DFT results

Crystal & Symmetry & Case & Functional & Volume per atom [Å³/atom] & lab value \\
\hline
BaMoₓNb₁₋ₓO₃ (x = 0.75) & #123 & random mixed crystal & r2SCAN+U & 14 & - \\
Zr2N2S & P63/mmc & - & r2SCAN & 15 & volume = 14.47 Å³/atom (diffraction) \\
La₂Al₂I & #194 & - & r2SCAN+rVV10 & 29 & volume = 29.14 Å³/atom (diffraction) \\
InGa₃O₆ & #8 & - & r2SCAN & 12 & - \\
Ti₃Al₀.₅Ge₀.₅C₂ & #194 & random mixed crystal & r2SCAN & 12 & - \\
SnₓPt₁₋ₓSe₂ (x = 0.762) & #164 & random mixed crystal & r2SCAN+rVV10 & 25 & - \\
GaAl7O12 & R-3 & - & r2SCAN & 9 & - \\
Ni2MnBr6 & C2/m & - & r2SCAN+U+rVV10 & 25 & - \\
SrAl₂Cl₈ & #13 & - & r2SCAN+rVV10 & 27 & - \\
Ca2PtAl & R3m & - & r2SCAN+rVV10 & 29 & - \\
Li₂PtBr₅ & #63 & - & r2SCAN+rVV10 & 26 & - \\
Sn2TeSe6 & C2/m & - & r2SCAN+rVV10 & 27 & - \\
FeₓMn₁₋ₓPd (x = 0.25) & #123 & random mixed crystal & r2SCAN & 15 & - \\
mullite-type YMn₂O₅ & - & - & r2SCAN+U & 11 & - \\
LaTe2S & Cmcm & - & r2SCAN+rVV10 & 29 & - \\
PbₓIr₁₋ₓO₂ (x = 0.5) & #136 & random mixed crystal & r2SCAN & 12 & - \\
Ni0.25Co0.75Ta2O6 & P42/mnm & random alloy & r2SCAN+U & 11 & - \\
GdTi0.75Al0.25O3 & Pnma & random alloy & r2SCAN+U & 12 & - \\
ScₓHf₁₋ₓAl₃ (x = 0.5) & #221 & random mixed crystal & r2SCAN & 17 & - \\
SrAl & #194 & - & r2SCAN+rVV10 & 37 & - \\
BaZrN₂ & #129 & - & r2SCAN & 18 & - \\
Nb(HPO₃)₂ & #2 & - & r2SCAN+rVV10 & 12 & - \\
Sr6Cr2RuO12 & C2/m & - & r2SCAN & 13 & - \\
TaS₃ & #12 & - & r2SCAN+rVV10 & 20 & volume = 19.46 Å³/atom (293 K, diffraction) \\